Computed values

[PBEsol] ordered ScVSi0.5Ge0.5 (space group I4mm): electronic density of states near the Fermi level (within about 0.2 eV) = 1.142 states/eV per atom
[r2SCAN] NbCr5 (space group Cmmm): electronic density of states near the Fermi level (within about 0.2 eV) = 0.595 states/eV per atom
[TASK] Cu3NbS3Se (space group R3m): calculated E_g = 1.99 eV
[LDA] NiPt5 (space group P4/mmm) (remark: doubtful): net magnetization = 0.10 μB per atom
[HSE06] Y4SiPTeSe (space group P2/m): electronic density of states near the Fermi level (within about 0.4 eV) = 0.234 states/eV per atom
[r2SCAN] LuScB2O6 (space group R-3): harmonic average of the effective mass of holes over crystal directions = 1.462 m_e
[SCAN] MnPdNiGa (space group I-4m2), +1% biaxial strain in the (001) plane: electronic density of states near the Fermi level (within about 0.2 eV) = 0.376 states/eV per atom, average electron speed at the Fermi level = 6.295 10⁵ m/s, DOS spin polarization near E_F = 3.19 %, largest atomic spin magnetic moment = 3.825 μB
[HSE06] Ba2Pb4HfO8 (space group I4/mmm), P = 6 GPa: average volume per atom = 17.8 Å^3/atom
[r²SCAN+D3(BJ)] Al2SeSCl2 (space group Pm), uniaxial strain ∥ [010]: -2.4%: absorption edge at α = 10 μm⁻¹ = 5.045 eV, R at 589 nm = 12.29 %, real part of the complex refractive index at 589 nm = 2.080, imaginary part of the refractive index at 589 nm = 0.000, real part of the complex refractive index at 193 nm = 2.813, imaginary part of the refractive index at 193 nm = 1.562
[r²SCAN+D3(BJ)] RbAs4N3O6 (space group P6/mmm): formation energy from the elements = -1.05 eV atom⁻¹
[TASK] Ti3Al3CN5 (space group P3m1): electronic density of states near the Fermi level (within about 0.4 eV) = 0.179 states/eV per atom
[r2SCAN] MgMn2Hg2Te5 (space group Imm2), lattice parameters set to MgCd2Hg2Te5 values: calculated E_g = 0.54 eV
[PBEsol] Mg2SnS4 (space group Cmc21): calculated lowest direct band-gap energy E_dir = 1.150 eV [measured: Mg2SnS4 (orthorhombic, Pnma): band gap = 2.05 eV (approximate)]
[HSE06] wolframite InTaO4 (space group P2/c): average volume per atom = 12.1 Å^3/atom [measured: volume = 11.98 Å³/atom (diffraction)]
[PBEsol] IrPdGe (space group P4/nmm): electronic density of states near the Fermi level (within about 0.2 eV) = 0.695 states/eV per atom
[PBEsol] PbTiO3 (space group R-3c): formation energy from the elements = -2.35 eV atom⁻¹ [measured: PbTiO3 (macedonite, P4mm): formation enthalpy = -1198.7 kJ/mol (298.15 K)]
[HSE06] L12 CrPd3, biaxial ε_∥ = +0.8%, (001) plane: net magnetization = 0.17 μB per atom
[MS-B86bl] PdIrNi2Ge2 (space group P-6m2): electronic density of states near the Fermi level (within about 0.2 eV) = 0.614 states/eV per atom
[r2SCAN] Cu2CdSnS2Se2 (space group P1), P1 chemical order, 50% hetero-pairs: average volume per atom = 22.8 Å^3/atom
[CAM-B3LYP] Cu2ZnHfS4 (space group Pmn21): calculated lowest direct band-gap energy E_dir = 5.462 eV
[HSE06] NbB4 (space group Immm): calculated E_g = 0.00 eV
[HSE06] Zr4PtIn3 (space group P4/mmm): formation energy from the elements = -0.57 eV atom⁻¹
[LDA] VNiAs (space group Pnma): electronic density of states near the Fermi level (within about 0.4 eV) = 0.796 states/eV per atom
[r2SCAN] ordered PbMg0.5Zn0.5S2 (space group Pmmm): average volume per atom = 22.4 Å^3/atom
[LDA] HfNi2Si2 (space group I4/mmm), uniaxial strain ∥ [100]: -1.5%: electronic density of states near the Fermi level (within about 0.2 eV) = 0.538 states/eV per atom
[r²SCAN+rVV10] In4NAs3 (space group P3m1), ε = +3% along [0001], all other strain components zero: electronic density of states near the Fermi level (within about 0.2 eV) = 0.096 states/eV per atom, strain-induced change in total energy = 9.100 meV/atom, uniaxial stress σ (positive in tension) = 3.793 GPa
[vdW-DF-cx] ordered HgS0.25Te0.75 (space group P3m1): average volume per atom = 31.8 Å^3/atom
[r2SCAN] TiCoNi2Ge2 (space group P4mm): crystal density = 7.704 g/cm3, average nearest-neighbor distance = 2.420 Å, lattice parameter along the a axis = 3.621 Å, c lattice constant = 6.074 Å, average distance from the Co site to its 13 nearest neighbors = 2.829 Å
[AM05] La6C2SnSb (space group Fm-3m): average volume per atom = 27.0 Å^3/atom
[PET-OMat-S (machine-learned potential)] V2Ni (space group I4/mcm): bulk modulus K = 192 GPa
[LDA] Co4Fe3Ni (space group P-4m2), P = 6 GPa (remark: doubtful): net magnetization = 0.60 μB per atom
[PBEsol] Ca2CoNi3 (space group C2/m), uniaxial strain ∥ [010]: +3.6%: electronic density of states near the Fermi level (within about 0.4 eV) = 1.053 states/eV per atom, largest atomic spin magnetic moment = 1.091 μB, strain-induced change in total energy = 6.907 meV/atom, uniaxial stress σ (positive in tension) = 4.154 GPa